Simulation summary

| Crystal | Symmetry | Case | Theory | Remark | Result | experimental value |
|---|---|---|---|---|---|---|
| Ta6NbC7 | Immm | ε_biax = +1% in the (010) plane | PBEsol | - | calculated band gap Eg 0.00 eV | - |
| Ce2CuS4 | I4/mmm | - | PBEsol | - | density of states N(E) averaged over approximately EF ± 0.2 eV 1.840 states/eV per atom; degree of spin polarisation around EF 94.41 %; maximum atom-resolved spin moment 0.768 Bohr magnetons | - |
| Pb4Sn3Se7 | R-3m | ε_biax = +2% in the (0001) plane | LDA | - | strain along the (0001) plane normal -2.232 % | - |
| CuPt-ordered Ga2PAs | R3m | - | PET-OMAD-S (machine-learned potential) | - | V/N 21.4 Å³ per atom | - |
| KSr2AsI2 | P-6m2 | - | PBEsol | - | bulk modulus B0 24 GPa | - |
| Cs2ScAgCl6 | P4/mmm | P4/mmm chemical order, 67% hetero-pairs | vdW-DF-C09 | - | energy difference ΔE with respect to the Fm-3m ordered configuration 24.80 meV/atom | - |
| Ca3BiCl3 | Pm-3m | - | AM05 | - | wavenumber of the lowest-lying optical phonon at the Brillouin zone centre (negative if imaginary) 34.94 cm-1 | - |
| TaNbO5 | I4mm | - | PBE0@PBE | - | calculated band gap Eg 3.81 eV | - |
| half-Heusler YPdBi | F-43m | - | BLYP | - | calculated band gap Eg 0.00 eV | band gap 0.1 eV (4.6 K, scanning tunnelling spectroscopy) |
| clausthalite (lead(II) selenide) | - | ε = +1.6% along [110], all other strain components zero | PBEsol | without LO-TO splitting | highest phonon wavenumber at q = 0 (without LO–TO splitting) 50 cm-1 | unstrained PbSe (Fm-3m): zone-centre TO phonon 5.4 meV, or 43.6 cm⁻¹ (far-infrared reflection) |
| ordered Ta0.25Nb0.75Co2 | P3m1 | FM ordering | r²SCAN | - | density of states N(E) averaged over approximately EF ± 0.4 eV 1.290 states/eV per atom; degree of spin polarisation around EF -11.70 %; maximum atom-resolved spin moment 1.580 Bohr magnetons | - |
| Pd (palladium) | - | - | optB88-vdW | - | C44 69.20 GPa | C44 71.6 GPa (single crystal, 298 K) |
| MoTe2 (molybdenum(IV) telluride) | - | two-dimensional crystal | LDA | without LO-TO splitting | highest phonon wavenumber at q = 0 (without LO–TO splitting) 300 cm-1 | - |
| Cd3SeTe2 | I-4m2 | - | LDA | - | V/N 31.1 Å³ per atom | - |
| Cu3Ag3Sn2 | P4mm | under an applied pressure of 2.5 GPa | PBE | - | V/N 16.9 Å³ per atom | - |
| TaPbSe2 | P-6m2 | -3% uniaxial strain parallel to [11-20] | r²SCAN | without LO-TO splitting | highest phonon wavenumber at q = 0 (without LO–TO splitting) 282 cm-1 | - |